RuCo3Si8 (space group Cmmm)
functional: PBE
lattice constant a: 7.617 Å
lattice constant b: 11.11 Å
lattice constant c: 3.799 Å
density: 5.191 g/cm³
mean distance to the nearest neighbour: 2.325 Å

Cu5S4Se (space group R3m)
functional: PBEsol
volume: 17.4 Å³ per atom

wurtzite AlAs (space group P63mc), +2.4% biaxial strain in the (10-10) plane
functional: GFN1-xTB (tight binding)
energy relative to the unstrained cell: 9.011 meV/atom
mean in-plane stress, positive in tension: 2.716 GPa

hexagonal NiSe (space group P63/mmc), at 2.5 GPa
functional: PET-OMat-S (machine-learned potential)
volume: 15.1 Å³ per atom
experiment: NiSe (P63/mmc) at ambient pressure: volume 15.55 Å³/atom (diffraction)

Al4Zr2C5 (space group R-3m), under biaxial strain of -1.5% in the (0001) plane
functional: r²SCAN
strain normal to the (0001) plane: 0.618 %

ordered Cd0.5Hg0.5SnS2 (space group P3m1)
functional: PW91
remark: doubtful: it relaxed to a cell whose proportions differ from the given one's by over 8%
density of states within about 0.2 eV of the Fermi level: 0.203 states/eV per atom

Ga2ScAlO6 (space group R3), R3 order with 88% unlike pairs
functional: LDA
remark: doubtful: it includes the strain energy of another functional's geometry
formation energy: -2.89 eV per atom

TaVO5 (space group Pmn21)
functional: PET-OMAD-S (machine-learned potential)
volume: 12.9 Å³ per atom
experiment: TaVO5 (Pnma): volume 16.19 Å³/atom (diffraction)

Ba2TiPbO6 (space group Amm2)
functional: PBEsol
volume: 14.4 Å³ per atom

AlB5N4P2 (space group Cm)
functional: PBE+D3
remark: doubtful
hole mass (harmonic mean over directions): 0.442 m_e

α-gallium(III) oxide (space group R-3c), +2.4% uniaxial deformation along [11-20]
functional: PBE+D3(BJ)
calculated smallest direct gap: 2.793 eV
experiment: unstrained Ga2O3 (α (corundum), R-3c): smallest direct gap 5.3 eV

InAlSb2 (space group P3m1)
functional: PBEsol
volume: 31.8 Å³ per atom

ordered InSe0.5S0.5, two-dimensional crystal
functional: LDA
remark: without LO-TO splitting
highest zone-center phonon frequency: 282 cm⁻¹

Ti4Nb3Al9 (space group P4/mmm)
functional: WC
density of states within about 0.4 eV of the Fermi level: 0.629 states/eV per atom

Cu3AsSe3 (space group R3c)
functional: PBEsol
remark: doubtful: the gap is so narrow that the bands may be inverted
mean electron effective mass: 0.34 electron masses

magnesium metasilicate (MgSiO3) (space group R3c), -1.5% uniaxial deformation along [0001]
functional: MACE-MPA-0 (machine-learned potential)
volume: 8.6 Å³ per atom
experiment: unstrained MgSiO3 (Pbca): volume 10.42 Å³/atom (diffraction)